Calculated properties

## L12 TaIr3
PET-OMat-S (machine-learned potential) results
volume: 15.1 Å³ per atom
experiment: volume 14.70 Å³/atom (diffraction)

## GaAs (P63/mmc), at 12 GPa
GFN1-xTB (tight binding) results
volume: 17.2 Å³ per atom
experiment: GaAs (F-43m) at ambient pressure: volume 22.59 Å³/atom (diffraction)

## MgSiSb2 (R3m, no. 160)
PBE+D3(BJ) results
volume: 30.4 Å³ per atom

## K4AgAuBiSb (Cm, no. 8)
DFT-PBEsol results
volume: 33.6 Å³ per atom